DFT results

According to MACE-MPA-0 (machine-learned potential), LiVS2 (P-3m1) (remark: not the ground state) has an atomic volume of 15.4 Å3/atom. Experimentally, it has a volume of 15.19 Å³/atom (diffraction).

At the GFN1-xTB (tight binding) level, In4PAs2Sb (R3m) ((0001)-plane biaxial strain: +1%) shows an atomic volume of 29.4 Å3/atom.

According to PBE+D3(BJ), LiVNBr (P-6m2) (at 2 GPa) has an atomic volume of 12.0 Å3/atom.

According to PBEsol, Ti2N2O (Cmc21) ((010)-plane biaxial strain: -0.75%) has an atomic volume of 16.2 Å3/atom.

At the PET-OMat-S (machine-learned potential) level, PtPdSi2 (P21) shows an atomic volume of 15.2 Å3/atom.

At the PBEsol level, VTaN2 (P-3m1) shows an atomic volume of 9.6 Å3/atom.

According to PET-OMat-S (machine-learned potential), Ge3Sn (P2/m) has an atomic volume of 27.0 Å3/atom.

According to MACE-MPA-0 (machine-learned potential), Mg5S4Se (R3m) has an atomic volume of 24.0 Å3/atom.

According to SevenNet-0+D3(BJ) (machine-learned potential), SrSnHf2O6 (P4/mmm) (P = 4 GPa) has an atomic volume of 13.7 Å3/atom.

At the PBE level, MnFeGa2F10 (C2/m) shows an atomic volume of 13.5 Å3/atom.

At the PBE level, Al3P2As (P3m1) (+1% uniaxial strain along [0001]) shows an atomic volume of 21.9 Å3/atom.

According to PBE, TiN has an atomic volume of 9.6 Å3/atom. When it is measured, the volume is 9.49 Å³/atom (diffraction).

At the vdW-DF-cx level, Sr3CrN3 (P63/m) (P = 10 GPa) shows an atomic volume of 17.0 Å3/atom.

At the PBEsol level, InGaAlN3 (P3m1) ((0001)-plane biaxial strain: +0.75%) shows an atomic volume of 12.5 Å3/atom.

According to PBE, CdS (P3121) has an atomic volume of 23.2 Å3/atom. Measurements on CdS (F-43m) find a volume of 24.81 Å³/atom (diffraction).

According to PBEsol, AlGa3P3As (Cm) has an atomic volume of 20.8 Å3/atom.

According to MACE-MPA-0 (machine-learned potential), Pb2HfTiO6 (P4mm) has an atomic volume of 14.0 Å3/atom.

According to PET-MAD-S 1.6 (machine-learned potential), Ge3Si7 (Imm2) has an atomic volume of 20.9 Å3/atom.

At the GFN1-xTB (tight binding) level, Al4PAs2Sb (I-42m) shows an atomic volume of 22.3 Å3/atom.

At the SevenNet-0 (machine-learned potential) level, TaNb5C6 (P-6) (+1% biaxial strain in the (0001) plane) shows an atomic volume of 12.5 Å3/atom.

According to r2SCAN, LaNi4Au (P-6m2) has an atomic volume of 15.5 Å3/atom.

According to PBEsol, HgZn3S4 (Pm) (at 6 GPa) has an atomic volume of 19.2 Å3/atom.

According to SevenNet-0 (machine-learned potential), MgSn3Zn2O6 (P3m1) has an atomic volume of 16.4 Å3/atom.

According to LDA, Zn5HgTe6 (P3m1) has an atomic volume of 27.7 Å3/atom.